{"formula": "Cs2SrPb2Se4", "sg": "C2/m", "case": "-1.5% biaxial strain in the (001) plane", "xc": "DFT (r2SCAN)", "volume [Å³ per atom]": 36.4}
{"formula": "gallium nitride", "sg": "P42/mnm", "experiment": "GaN (P63mc): volume = 11.52 Å³/atom (diffraction)", "xc": "GFN1-xTB (tight binding)", "volume [Å³ per atom]": 13.6}
{"formula": "HfPtSi", "sg": "P-62m", "experiment": "HfPtSi (Pnma): volume = 15.91 Å³/atom (diffraction)", "xc": "DFT (LDA)", "volume [Å³ per atom]": 15.6}
{"formula": "Nb6IrAl", "sg": "Pm-3", "xc": "PET-OMat-S (machine-learned potential)", "volume [Å³ per atom]": 17.5}
{"formula": "In2GaAsSb2", "sg": "P3m1", "case": "-0.75% biaxial strain parallel to (0001)", "xc": "DFT (PBEsol)", "volume [Å³ per atom]": 30.1}
{"formula": "ZnBiInS4", "sg": "Imma", "xc": "DFT (r2SCAN)", "volume [Å³ per atom]": 23.3}
{"formula": "TiPdAu", "sg": "I4mm", "case": "-0.5% biaxial strain in the (110) plane", "xc": "SCAN", "volume [Å³ per atom]": 15.6}
{"formula": "HfTiMnAu", "sg": "P4mm", "xc": "r2SCAN+rVV10", "volume [Å³ per atom]": 16.0}
{"formula": "CdTl4P4S", "sg": "R3m", "xc": "DFT (r2SCAN)", "volume [Å³ per atom]": 27.3}
{"formula": "27R-SiC", "sg": "R3m", "case": "+1.5% uniaxial strain along [1-100]", "experiment": "unstrained SiC (27-layer polytype, R3m): volume = 10.34 Å³/atom (diffraction)", "xc": "MEAM (force field)", "volume [Å³ per atom]": 10.4}
{"formula": "Mg2Si2P3Bi", "sg": "C2", "xc": "r2SCAN+SOC", "volume [Å³ per atom]": 23.3}
{"formula": "Sr2Y2AgAuSe2Te4", "sg": "Amm2", "xc": "DFT (PBEsol)", "volume [Å³ per atom]": 27.5}
{"formula": "TaVGa", "sg": "Imma", "case": "+0.5% biaxial strain in the (100) plane", "xc": "DFT (r2SCAN)", "volume [Å³ per atom]": 15.2}
{"formula": "In2Al5As6P", "sg": "R3m", "xc": "DFT (LDA)", "volume [Å³ per atom]": 23.4}
{"formula": "MoRu2", "sg": "Cmcm", "xc": "DFT (r2SCAN)", "volume [Å³ per atom]": 14.2}
{"formula": "Ag2ZrCl6", "sg": "R-3", "xc": "PET-MAD-S 1.6+D3(BJ) (machine-learned potential)", "volume [Å³ per atom]": 24.4}
{"formula": "Sr2Li2SSeF2", "sg": "P4mm", "xc": "SevenNet-l3i5 (machine-learned potential)", "volume [Å³ per atom]": 18.7}
{"formula": "LaFeIrSi2", "sg": "I-4m2", "xc": "DFT (r2SCAN)", "volume [Å³ per atom]": 17.0}
{"formula": "AgTaWMo", "sg": "Cmm2", "xc": "DFT (r2SCAN)", "volume [Å³ per atom]": 16.6}
{"formula": "TaMoGe2Si2", "sg": "Amm2", "xc": "hybrid DFT (HSE06)", "volume [Å³ per atom]": 14.6}
{"formula": "K2HfCl2I4", "sg": "C2/m", "xc": "PET-OMat-S+D3(BJ) (machine-learned potential)", "volume [Å³ per atom]": 35.6}
{"formula": "MgAgGaTe3", "sg": "Cm", "xc": "PET-OMat-S (machine-learned potential)", "volume [Å³ per atom]": 32.8}
{"formula": "MgLaGe2", "sg": "P4/mmm", "xc": "optB88-vdW", "volume [Å³ per atom]": 23.5}
{"formula": "tantalum pentoxide", "sg": "C2/m", "case": "under 12 GPa", "experiment": "Ta2O5 (Pmmm) at ambient pressure: volume = 12.73 Å³/atom (diffraction)", "xc": "DFT (PBEsol)", "volume [Å³ per atom]": 12.7}
{"formula": "GaAsS4", "sg": "I-4", "case": "at 3 GPa", "xc": "DFT (r2SCAN)", "volume [Å³ per atom]": 21.7}
{"formula": "ordered LiAlTe0.5Se1.5", "sg": "C2", "xc": "SCAN", "volume [Å³ per atom]": 24.7}
{"formula": "YAgO2", "sg": "P63/mmc", "case": "under 16 GPa", "xc": "DFT (r2SCAN)", "volume [Å³ per atom]": 14.7}
{"formula": "ZrTi4HfN6", "sg": "P3m1", "xc": "optPBE-vdW", "volume [Å³ per atom]": 10.5}
{"formula": "Cd5HgSTe5", "sg": "P3m1", "xc": "DFT (PBEsol)", "volume [Å³ per atom]": 32.6}
{"formula": "Sc2CdIn", "sg": "Fm-3m", "xc": "HISS", "volume [Å³ per atom]": 22.1}
{"formula": "L12 TiPd3", "sg": "Pm-3m", "case": "-1.5% biaxial strain in the (111) plane", "experiment": "unstrained TiPd3 (Pm-3m): volume = 13.94 Å³/atom (diffraction)", "xc": "hybrid DFT (HSE06)", "volume [Å³ per atom]": 14.4}
{"formula": "ordered Ga0.75Al0.25N", "sg": "P-43m", "case": "+1.6% uniaxial deformation along [001]", "xc": "DFT (PBEsol)", "volume [Å³ per atom]": 11.2}